{"compound": "AuMnO2", "space_group": "C2/m, no. 12", "system": "cell parameters taken from AgMnO2", "method": "DFT (r2SCAN)", "remark": "without LO-TO splitting", "top optical phonon [cm-1]": 626}
{"compound": "TlScCl2F4", "space_group": "C2/m, no. 12", "method": "DFT-PBEsol", "remark": "without LO-TO splitting", "top optical phonon [cm-1]": 498}
{"compound": "Mg2HfZrN4", "space_group": "P2/m, no. 10", "method": "DFT-PBEsol", "remark": "without LO-TO splitting", "top optical phonon [cm-1]": 649}
{"compound": "indium vanadate", "space_group": "Cmcm, no. 63", "system": "under +1.5% shear between [010] and [001]", "method": "DFT-PBEsol", "remark": "without LO-TO splitting", "top optical phonon [cm-1]": 929, "expt.": "unstrained InVO4 (Cmcm): highest zone-centre phonon = 918 cm⁻¹ (Raman)"}